Calculated properties

TaN [P-62m], (10-10) surface, 16.5 Å film / DFT-PBE / workfunction: 4.4 eV [experiment: TaN (phase not stated): work function 4.3 eV (film, approximate, gate metal)]
tungsten molybdenum oxide W3MoO12 [#38], Cl incorporated on the O sublattice (Cl_O) (site 4 of 5), 1 in every 24 substituted / DFT-PBEsol / a-axis length: 5.268 Å / lattice constant b: 10.54 Å / mean dopant–nearest-neighbour distance: 2.292 Å
Pb5SeTe4 [#139], (110) surface plane, 6.4 Å thick layer / PET-MAD-S 1.6 (machine-learned potential) / E_surf: 0.2 J/m²
Ga2TeSe [#160], two-dimensional (2D) nanosheet, 1 ML / DFT-HSE06 (remark: doubtful) / electron affinity: 3.5 eV
InGaSSe [P3m1], sheet, 1 layer / HSE06@PBE / ionization potential: 6.4 eV
polar orthorhombic hafnium(IV) oxide [#29], (100) surface plane, 10.5 Å thick layer / DFT-PBE / electron affinity: 2.8 eV [experiment: HfO2 (phase not stated): electron affinity 2.5 eV]
zirconium tin sulfide ZrSnS4 [#10], two-dimensional (2D) nanosheet, number of layers: 3 / PBE+D3(BJ) / cleaving energy: 0.4 J/m²
In2Sb2Te5Se, sheet / DFT-HSE06 (remark: doubtful: it includes the strain energy of another functional's geometry) / E_mix (reference: InSbSe3 and InSbTe3 sheets of the same type): 3.552 meV/atom
vanadium nickel silicide VNiSi [#189], Sb incorporated on the Si sublattice (Sb_Si) (next to 6 Ni and 3 V), Sb doping level: 11.1% / DFT-PBE (remark: not the ground state) / a-axis length: 5.999 Å / lattice constant c: 3.672 Å / mean dopant–neighbour distance over the 9 closest atoms: 2.541 Å / change in average atomic volume: 3.312 %
HfTi3N4Cl4 [Cmm2] / PET-OMAD-S+D3(BJ) (machine-learned potential) (remark: without LO-TO splitting) / top zone-centre optical mode: 814 1/cm
WSiC2 [#186], (11-20) surface plane, 7.8 Å thick layer / DFT-PBE / density of states within about 0.2 eV of the Fermi energy: 0.297 states/eV per atom
B1 indium mononitride, (001) surface plane, 7.0 Å thick layer / PET-OMAD-S (machine-learned potential) / E_surf: 0.8 J/m²
Hf2Sn2S5O3 [#8] / DFT-r2SCAN / crystal density: 5.845 g/cc / ⟨d_NN⟩: 2.195 Å / a-axis length: 7.580 Å / lattice constant b: 8.414 Å / lattice constant c: 7.163 Å / cell angle beta (conventional cell): 93.39 deg
tantalum tungsten silicide TaW3Si8 [#123], Mo incorporated on the W sublattice (Mo_W) (site 2 of 2), 1 in every 6 substituted / r²SCAN+SOC / density of states within about 0.4 eV of the Fermi energy: 0.213 states/eV per atom
indium aluminum arsenide InAl3As4 [#139], Si incorporated on the Al sublattice (Si_Al) (site 2 of 2), 1 in every 12 substituted / DFT-PBEsol / substitution energy: 0.6 eV
2H-WSe2 [P63/mmc], neutral W vacancy, under +0.8% of biaxial strain in the (0001) plane, 24-atom cell / PBE+D3(BJ) (remark: doubtful: the moment doesn't fit the electron count, so bands are partly filled on this k-mesh) / total magnetization of the cell: 0.684 Bohr magnetons / maximum spin magnetic moment on a single atom: 0.110 Bohr magnetons
aluminum(III) oxide [#160], neutral Al vacancy (V_Al) (6-fold site), Al-rich limit, 35-atom supercell / AM05 (remark: doubtful: it includes the strain energy of another functional's geometry) / formation energy: 11.3 eV
SrCaC2As4 [#47], Na incorporated on the Sr sublattice (Na_Sr), 1 in every 4 substituted / DFT (LDA) / density of states within about 0.4 eV of the Fermi energy: 0.219 states/eV per atom
LiGaSe2 [R3m] / DFT-PBE / a-axis length: 4.058 Å / lattice constant c: 20.41 Å / crystal density: 4.015 g/cc / ⟨d_NN⟩: 2.413 Å / mean separation ⟨d⟩ between gallium and its 4 closest neighbors: 2.516 Å [experiment: LiGaSe2 (Pna21): density 4.24 g/cm³ (single crystal, calculated from X-ray cell)]
rutile tin(IV) oxide [#136] / HSE06@PBE / computed maximum bandgap in the neighbourhood of the Fermi energy: 2.390 eV / computed occupied-unoccupied gap: 2.390 eV [experiment: band gap 3.7 eV (n-type)]
rock-salt aluminium nitride, (001) surface plane, 4.0 Å thick layer / rVV10 / electron affinity: 2.4 eV [experiment: AlN (phase not stated): electron affinity 1.9 eV (clean surface, approximate)]
HfTiCSi [#26], P incorporated on the C sublattice (P_C), 1 in every 8 substituted / DFT-PBE / density of states within about 0.4 eV of the Fermi energy: 0.389 states/eV per atom
delta′-dititanium nitride [#141], (001) surface plane, 8.8 Å thick layer / DFT-r2SCAN / workfunction: 3.6 eV
indium aluminum gallium nitride In2AlGaN4 [#6] / SevenNet-0 (machine-learned potential) / mean atomic volume: 13 Å3/atom
Cu6SeS5 [#156], neutral Cu vacancy (V_Cu) (site 1 of 6), 36 atoms per supercell / DFT-PBE / density of states within about 0.4 eV of the Fermi energy: 0.400 states/eV per atom
PtTe [R-3m], sheet, 3 layers / DFT (LDA) / workfunction: 4.8 eV
GeSi2N4 [#11], neutral Ge vacancy (V_Ge), 28 atoms per supercell / DFT-PBEsol / total magnetization of the cell: 3.999 Bohr magnetons / maximum spin magnetic moment on a single atom: 0.612 Bohr magnetons
GePb3C3Sn [Pmm2] / MACE-MPA-0 (machine-learned potential) / bulk modulus K: 79 GPa
KCuH3 [I4/mcm], Y substituting for K, 1 in 8 / DFT-r2SCAN / a-axis length: 5.668 Å / mean dopant–neighbour distance over the 12 closest atoms: 2.424 Å
dibarium nitride [#166], (11-20) surface plane, 9.8 Å thick layer / DFT-PBEsol / workfunction: 2.2 eV
indium gallium sulfide InGaS3 [#155] / HSE06@PBE / computed E_gap: 1.0 eV [experiment: InGaS3 (P61): band gap 2.73 eV (imaging spectroscopic ellipsometry)]
C15 YIr2 [Fd-3m] / DFT-PBEsol / density of states within about 0.4 eV of the Fermi energy: 0.712 states/eV per atom